First-principles data

Q: What does DFT-r2SCAN give for Ir2CoTe6 (space group C2/m)?
A: The average volume per atom is 25 Å³ per atom.

Q: What does r2SCAN+rVV10 give for Ca2NaCl5 (space group Cmcm)?
A: The average volume per atom is 30 Å³ per atom.

Task: estimate the DFT-r2SCAN result for YCr2Si2C (space group P4/mmm).
Answer: average volume per atom 14 Å³ per atom

Q: What does r2SCAN+rVV10 give for Bi5InHg2 (space group Cm)?
A: The average volume per atom is 30 Å³ per atom.

Task: estimate the r2SCAN+rVV10 result for AlCdSbTe (space group Pmn21).
Answer: average volume per atom 32 Å³ per atom

Q: What does DFT-HSE06 give for HgAl2Te4 (space group I-4)?
A: The average volume per atom is 33 Å³ per atom.

Q: What does r2SCAN+rVV10 give for SnAlAgSe4 (space group I-4)?
A: The average volume per atom is 27 Å³ per atom.

Task: estimate the r2SCAN+rVV10 result for 1T-Sc2CCl2 (space group P-3m1).
Answer: average volume per atom 18 Å³ per atom

Q: What does HSE06+D3 give for In8As7P (space group F-43m)?
A: The average volume per atom is 27 Å³ per atom.

Task: estimate the DFT-r2SCAN result for RuYB2 (space group Pnma).
Answer: average volume per atom 12 Å³ per atom

In the lab, Fe3Pt (Pm-3m) shows a volume of 14.49 Å³/atom (diffraction).
Task: estimate the DFT-r2SCAN result for Fe3Pt (space group Fm-3m).
Answer: average volume per atom 13 Å³ per atom

Task: estimate the DFT-r2SCAN result for Zr5LuGe4 (space group Amm2).
Answer: average volume per atom 20 Å³ per atom

Task: estimate the DFT-r2SCAN result for Sr2Cu2ZrS5 (space group C2/m).
Answer: average volume per atom 21 Å³ per atom

Q: What does DFT-HSE06 give for Mg16Cr7N24S (space group Pm)?
A: The average volume per atom is 12 Å³ per atom.

Q: What does DFT-r2SCAN give for Cu5Na2Si4O14 (space group P-1)?
A: The average volume per atom is 12 Å³ per atom.

Task: estimate the r2SCAN+D4 result for Ti2SbTe2 (space group R-3m).
Answer: average volume per atom 25 Å³ per atom

Task: estimate the DFT-r2SCAN result for Sc3MgPt2 (space group Pmc21).
Answer: average volume per atom 20 Å³ per atom

Task: estimate the DFT-r2SCAN result for WTi2 (space group P-3m1) (non-spin-polarized).
Answer: average volume per atom 16 Å³ per atom

Experiment gives HgPo (Fm-3m) a volume of 30.52 Å³/atom (diffraction).
Task: estimate the DFT-r2SCAN result for rock-salt HgPo.
Answer: average volume per atom 31 Å³ per atom

Task: estimate the revTPSS result for SrMg4Ga2 (space group Cmmm).
Answer: average volume per atom 24 Å³ per atom

Q: What does DFT-r2SCAN give for HgMg2Se3 (space group Cc)?
A: The average volume per atom is 27 Å³ per atom.

Task: estimate the DFT-r2SCAN result for Al8Ti24C32N (space group Cm) (non-spin-polarized).
Answer: average volume per atom 10 Å³ per atom

Task: estimate the DFT-r2SCAN result for Ru3Hf3GeAs2 (space group P-62m).
Answer: average volume per atom 16 Å³ per atom

Task: estimate the DFT-r2SCAN result for Co3Ge5Si (space group C2/m).
Answer: average volume per atom 16 Å³ per atom